Simulation summary

Q: What does PW91 give for HZO (space group P-4m2) (-1% uniaxial strain along [001])?
A: The E_strained − E_unstrained is 1.027 meV/atom and the applied uniaxial stress (σ > 0 for tension) is -2.695 GPa.

Task: estimate the rSCAN result for InBiO4 (space group Cmcm).
Answer: calculated bandgap 0.41 eV

Q: What does HSE03 give for a sheet of ClINi (-1% biaxial strain in its plane)?
A: The maximum site-projected spin moment is 1.489 Bohr magnetons.

Task: estimate the PBEsol result for Al2GaN4Sc (space group Cm) (at 7.5 GPa).
Answer: unit-cell edge length a 11.49 angstrom, unit-cell parameter b 3.192 angstrom, c-axis length 5.574 angstrom, calculated density 4.190 g/cm^3, average nearest-neighbor distance 1.896 angstrom and mean distance between the aluminum site and the 4 closest atoms 1.890 angstrom

Q: What does HSE06@PBE give for beta-germanium(IV) bromide (+3% biaxial strain in the (001) plane)?
A: The calculated direct band gap is 4.236 eV.

Q: What does PET-OMat-S (machine-learned potential) give for VPt3 (space group Pm-3m)?
A: The E_f is -0.44 eV per atom.
Experimentally, VPt3 (I4/mmm) has a formation enthalpy of -110 kJ/mol (direct synthesis calorimetry at 1473 K).

Q: What does SevenNet-l3i5 (machine-learned potential) give for CuGa2LiSe4 (space group I-4)?
A: The E_f is -0.70 eV per atom.

Task: estimate the SevenNet-0 (machine-learned potential) result for Pb3Sn3STe5 (space group Pmmm).
Answer: E_f -0.37 eV per atom

Q: What does PET-OMat-S (machine-learned potential) give for Cs4HfGeCl12 (space group R-3m)?
A: The volume per atom is 33.7 Å³ per atom.

Task: estimate the PBE result for Co2NiSi6 (space group P-3m1) (+1.2% uniaxial strain along [0001]).
Answer: mean transverse normal strain -0.256 %

Task: estimate the HSE06@PBE result for Cd2SSe (space group P-4m2) (-1% uniaxial strain along [100]).
Answer: calculated bandgap 1.47 eV

Q: What does PET-OMAD-S (machine-learned potential) give for HfS8SnTi2 (space group C2/m)?
A: The B0 is 44 GPa.

Task: estimate the PBE result for Al2NbO8Ta (space group Cm) (-1% biaxial strain in the (001) plane).
Answer: unit-cell edge length a 16.02 angstrom, unit-cell parameter b 3.577 angstrom, c-axis length 5.097 angstrom, calculated density 5.183 g/cm^3, average nearest-neighbor distance 1.841 angstrom and d_min(Al–first shell) 1.801 angstrom

Task: estimate the HSE06@PBE result for WMoTe4 (space group P-3m1) (+1.5% biaxial strain in the (0001) plane, other dimensions held).
Answer: calculated bandgap 1.09 eV

Task: estimate the EAM (force field) result for Ag2W3 (space group Fmmm).
Answer: volume per atom 16.8 Å³ per atom

Q: What does SevenNet-l3i5 (machine-learned potential) give for Ag2CuIn (space group Pmm2)?
A: The E_f is 0.01 eV per atom.